LaNiIn2Si in #44, same cell size and shape as LaPdIn2Si
functional: PBEsol
calculated E_g: 0.00 eV

Na2BF5 in #141
functional: vdW-DF-cx
calculated E_g: 6.61 eV

ordered PbS0.25Se0.5Te0.25 in #123, ε_biax = -0.5% in the (001) plane
functional: ωB97X
calculated E_g: 4.17 eV

PbHfO3 (lead hafnate) in #160, at p = 5 GPa
functional: HSE06
calculated E_g: 4.08 eV
experimental value: PbHfO3 (perovskite, Pbam) at ambient pressure: band gap = 3.4 eV (optical measurement)